Crystal  Space group  Functional  Volume [Å³ per atom]  lab value
Na3Mg3Hf7TaN14  R3  r2SCAN  12  -
monoclinic NbLaF7  C2/m  r2SCAN+rVV10  14  -
MgCrF7  Imma  r2SCAN+U  14  -
cubic ReLiO4  I-43m  r2SCAN  30  ReLiO4 (P-1): volume 14.47 Å³/atom (diffraction)
Ni3BeSi4  R-3m  r2SCAN  12  -
LaMnGa  P4/nmm  r2SCAN  24  -
rhombohedral GaSc3O4  R3  r2SCAN  13  -
monoclinic Hg2PbSe2  C2/m  r2SCAN+rVV10  28  -